{"compound": "In4Ga2AsP5", "space_group": "Cm", "method": "PBEsol", "remark": "doubtful: it relaxed to a cell whose proportions differ from the given one's by over 8%", "formation energy from the elements [eV/atom]": -0.3}
{"compound": "InMo3Te3", "space_group": "P63/m, No. 176", "method": "PBEsol", "remark": "doubtful: it includes the strain energy of another functional's geometry", "formation energy from the elements [eV/atom]": -0.2}
{"compound": "Ge3Si", "space_group": "C2/m, No. 12", "method": "PBEsol", "formation energy from the elements [eV/atom]": 0.0}
{"compound": "Al5GaAs6", "space_group": "C2/m, No. 12", "method": "LDA", "remark": "doubtful: it includes the strain energy of another functional's geometry", "formation energy from the elements [eV/atom]": -0.2}
{"compound": "B1 lithium chloride", "experiment": "formation enthalpy = -409 kJ/mol (298 K, thermochemical tables)", "method": "LAK", "remark": "doubtful: it includes the strain energy of another functional's geometry", "formation energy from the elements [eV/atom]": -2.1}
{"compound": "In2Sc3N5", "space_group": "Immm, No. 71", "method": "MACE-MPA-0 (machine-learned potential)", "formation energy from the elements [eV/atom]": -1.0}
{"compound": "ZrBrCl", "space_group": "P4/nmm, No. 129", "method": "PW91", "remark": "doubtful: it includes the strain energy of another functional's geometry", "formation energy from the elements [eV/atom]": -0.9}
{"compound": "CrTaN2", "space_group": "P-6, No. 174", "method": "SevenNet-0 (machine-learned potential)", "formation energy from the elements [eV/atom]": -0.6}